Simulation summary

r2SCAN predicts that LaW₂N₃ (space group P4/mmm) has an enthalpy of formation of -1.00 eV/atom.

r2SCAN+rVV10 predicts that Hf₃S₅ (space group P2₁) has an enthalpy of formation of -1.79 eV/atom.

r2SCAN predicts that B2 TiFe has an enthalpy of formation of -0.23 eV/atom. In experiments on it, the formation enthalpy is -45 kJ/mol (298 K, solution calorimetry in liquid Al).

r2SCAN+rVV10 gives Zn₂ZrS₄ (space group Cm) an enthalpy of formation of -1.31 eV/atom.

r2SCAN gives Nb2N3 (space group Immm) an enthalpy of formation of -1.11 eV/atom.

r2SCAN predicts that Cs₂Au₃SnBi (space group R3m) has an enthalpy of formation of -0.30 eV/atom.

r2SCAN gives Sr₂In₃N₂ (space group C2/m) an enthalpy of formation of -0.34 eV/atom.

r2SCAN gives Ti₂CoPd₅ (space group Cmcm) an enthalpy of formation of -0.53 eV/atom.